Computed values

Q: What does DFT (PBEsol) give for orthorhombic ordered Ge0.5Si0.5O2 in Immm?
A: The volumetric mass density is 5.234 g/cc, the mean nearest-neighbour (NN) spacing is 1.802 Å, the cell length a is 6.112 Å, the b lattice parameter is 6.119 Å and the c is 11.18 Å.

Task: estimate the DFT (PBE) result for trigonal Ta5MoC6 in P-3m1.
Answer: volumetric mass density 13.40 g/cc, mean nearest-neighbour (NN) spacing 2.226 Å, cell length a 3.156 Å, c 15.41 Å and average distance from the Mo site to its 6 nearest neighbors 2.214 Å

Task: estimate the DFT (PBEsol) result for monoclinic Al3PAs2 in Cc.
Answer: volumetric mass density 3.284 g/cc, mean nearest-neighbour (NN) spacing 2.402 Å, cell length a 6.869 Å, b lattice parameter 11.90 Å, c 6.868 Å and cell angle beta (conventional cell) 109.4 deg

Q: What does DFT (PBEsol) give for orthorhombic Ti2SnO6 in C222?
A: The volumetric mass density is 2.740 g/cc, the mean nearest-neighbour (NN) spacing is 1.818 Å, the cell length a is 5.742 Å, the b lattice parameter is 10.24 Å, the c is 6.396 Å and the average distance from the Ti site to its 4 nearest neighbors is 1.805 Å.

Q: What does DFT (PBEsol) give for tetragonal Cs2FI in P4/mbm?
A: The volumetric mass density is 4.358 g/cc, the mean nearest-neighbour (NN) spacing is 3.101 Å, the cell length a is 8.704 Å, the c is 4.141 Å and the average distance from the I site to its 14 nearest neighbors is 4.051 Å.

Q: What does DFT (PBE) give for B2 AlRu in Pm-3m?
A: The volumetric mass density is 7.845 g/cc, the mean nearest-neighbour (NN) spacing is 2.601 Å, the cell length a is 3.004 Å and the average distance from the Al site to its 8 nearest neighbors is 2.601 Å.
Experimentally, AlRu (Pm-3m) has a density of 7.87 g/cm³ (CsCl type (B2), theoretical density) and a = 2.992 Å (quoted from Fleischer et al.).

Task: estimate the DFT (r2SCAN) result for monoclinic LaTiTaNbO8 in P2.
Answer: volumetric mass density 6.411 g/cc, mean nearest-neighbour (NN) spacing 1.962 Å, cell length a 5.064 Å, b lattice parameter 5.739 Å, c 5.251 Å and cell angle beta (conventional cell) 92.22 deg

Task: estimate the DFT (PBEsol) result for cubic potassium metal in Im-3m.
Answer: volumetric mass density 0.918 g/cc, mean nearest-neighbour (NN) spacing 4.513 Å, cell length a 5.211 Å and average distance from the K site to its 8 nearest neighbors 4.513 Å
When K (Im-3m) is measured, the density is 0.87 g/cm³ (cubic) and a = 5.32 Å (bcc).

Task: estimate the DFT (PBE) result for CSi3 in R3m.
Answer: volumetric mass density 2.696 g/cc, mean nearest-neighbour (NN) spacing 2.031 Å, cell length a 3.405 Å, c 17.72 Å and average distance from the C site to its 4 nearest neighbors 2.011 Å

Task: estimate the DFT (PBEsol) result for Pb2HfTiO6 in Fm-3m (-1.5% biaxial strain in the (001) plane).
Answer: volumetric mass density 9.639 g/cc, mean nearest-neighbour (NN) spacing 2.119 Å, minimum first-shell distance around Ti 1.919 Å, maximum first-shell bond length around titanium 1.981 Å and strain along the (001) plane normal 1.071 %

Q: What does rev-vdW-DF2 give for rhombohedral Pb5C4Ge in R3m?
A: The volumetric mass density is 8.979 g/cc, the mean nearest-neighbour (NN) spacing is 2.356 Å, the cell length a is 3.860 Å, the c is 49.73 Å and the mean first-shell distance at the Pb site is 2.340 Å.

Q: What does DFT (PBEsol) give for CSi4 in R3m?
A: The volumetric mass density is 2.636 g/cc, the mean nearest-neighbour (NN) spacing is 2.080 Å, the cell length a is 3.480 Å, the c is 44.82 Å and the average distance from the C site to its 4 nearest neighbors is 2.037 Å.

Q: What does PBE+D3(BJ) give for trigonal Cd2PCl in P3m1?
A: The volumetric mass density is 4.356 g/cc, the mean nearest-neighbour (NN) spacing is 2.545 Å, the cell length a is 4.318 Å, the c is 6.875 Å and the mean first-shell distance at the Cd site is 2.608 Å.

Q: What does DFT (PBEsol) give for monoclinic Mg3In2GeO8 in Cm?
A: The volumetric mass density is 5.085 g/cc, the mean nearest-neighbour (NN) spacing is 1.952 Å, the cell length a is 17.00 Å, the b lattice parameter is 3.333 Å, the c is 5.837 Å and the cell angle beta (conventional cell) is 96.51 deg.

Q: What does DFT (PBEsol) give for trigonal tellurium in P3221 (pressurized to 4 GPa)?
A: The volumetric mass density is 7.285 g/cc, the mean nearest-neighbour (NN) spacing is 2.908 Å and the shortest Te–X distance (X any atom) is 2.908 Å.
In the lab, Te (hexagonal (trigonal symmetry), P3121) at ambient pressure shows a density of 6.24 g/cm³ (298 K).

Q: What does DFT (PBEsol) give for orthorhombic TlGaOSe in Pmm2?
A: The volumetric mass density is 6.921 g/cc, the mean nearest-neighbour (NN) spacing is 2.206 Å, the cell length a is 3.069 Å, the b lattice parameter is 3.693 Å, the c is 7.813 Å and the average distance from the Tl site to its 2 nearest neighbors is 2.686 Å.